Ca2NbN3 (space group C2/c, No. 15) by r2SCAN → pressure coefficient of the band gap dE_g/dP -25.9 meV/GPa, calculated change in band gap per unit volumetric strain 2.73 eV, calculated direct-gap volume deformation potential a_V 1.37 eV, hydrostatic bulk modulus 106 GPa
Ba2Ir3O8 (space group C2/m, No. 12) by r2SCAN → pressure coefficient of the band gap dE_g/dP 7.2 meV/GPa, calculated change in band gap per unit volumetric strain -0.79 eV, calculated direct-gap volume deformation potential a_V -0.79 eV, logarithmic volume derivative of the magnetic moment 0.60, hydrostatic bulk modulus 111 GPa
Ce(IO3)3 (space group P21/c, No. 14) by r2SCAN → pressure coefficient of the band gap dE_g/dP -70.2 meV/GPa, calculated change in band gap per unit volumetric strain 2.40 eV, calculated direct-gap volume deformation potential a_V 2.39 eV, logarithmic volume derivative of the magnetic moment 0.03, hydrostatic bulk modulus 34.2 GPa
Y4CrOS6 (space group Pmn21) by r2SCAN → pressure coefficient of the band gap dE_g/dP -23.2 meV/GPa, calculated change in band gap per unit volumetric strain 1.98 eV, calculated direct-gap volume deformation potential a_V 1.26 eV, logarithmic volume derivative of the magnetic moment 0.21, hydrostatic bulk modulus 85.0 GPa
Ca2GaTaO6 (space group P21/c) by r2SCAN → pressure coefficient of the band gap dE_g/dP 27.7 meV/GPa, calculated change in band gap per unit volumetric strain -5.12 eV, calculated direct-gap volume deformation potential a_V -5.03 eV, hydrostatic bulk modulus 185 GPa
KAlAs2O7 (space group P-1, No. 2) by r2SCAN → pressure coefficient of the band gap dE_g/dP 55.4 meV/GPa, calculated change in band gap per unit volumetric strain -3.00 eV, calculated direct-gap volume deformation potential a_V -3.05 eV, hydrostatic bulk modulus 54.1 GPa
Li3CrF6 (space group Pna21, No. 33) by r2SCAN+U → pressure coefficient of the band gap dE_g/dP 8.8 meV/GPa, calculated change in band gap per unit volumetric strain -0.54 eV, calculated direct-gap volume deformation potential a_V -0.54 eV, logarithmic volume derivative of the magnetic moment 0.02, hydrostatic bulk modulus 61.9 GPa
C10H11NO3S (space group P-1, No. 2) by r2SCAN+rVV10 → pressure coefficient of the band gap dE_g/dP -97.9 meV/GPa, calculated change in band gap per unit volumetric strain 1.27 eV, calculated direct-gap volume deformation potential a_V 1.08 eV, hydrostatic bulk modulus 13.0 GPa
SbO2 (space group Pnna, No. 52) by r2SCAN → pressure coefficient of the band gap dE_g/dP 46.8 meV/GPa, calculated change in band gap per unit volumetric strain -5.68 eV, calculated direct-gap volume deformation potential a_V -5.76 eV, hydrostatic bulk modulus 121 GPa; vs lab value: SbO2 (C2/c): bulk modulus 105 GPa (powder, 296 K, synchrotron XRD in a diamond anvil cell)
Cu2AlCrO4 (space group P-3m1) by r2SCAN+U → pressure coefficient of the band gap dE_g/dP 11.5 meV/GPa, calculated change in band gap per unit volumetric strain -1.92 eV, calculated direct-gap volume deformation potential a_V -1.93 eV, logarithmic volume derivative of the magnetic moment 0.26, hydrostatic bulk modulus 167 GPa
ZnSn2F6 (space group P21/c) by r2SCAN → pressure coefficient of the band gap dE_g/dP -121 meV/GPa, calculated change in band gap per unit volumetric strain 1.20 eV, calculated direct-gap volume deformation potential a_V 0.13 eV, hydrostatic bulk modulus 9.9 GPa
Sr2VO(PO4)2 (space group Cc, No. 9) by r2SCAN+U → pressure coefficient of the band gap dE_g/dP -36.1 meV/GPa, calculated change in band gap per unit volumetric strain 3.75 eV, calculated direct-gap volume deformation potential a_V 3.90 eV, logarithmic volume derivative of the magnetic moment 0.33, hydrostatic bulk modulus 104 GPa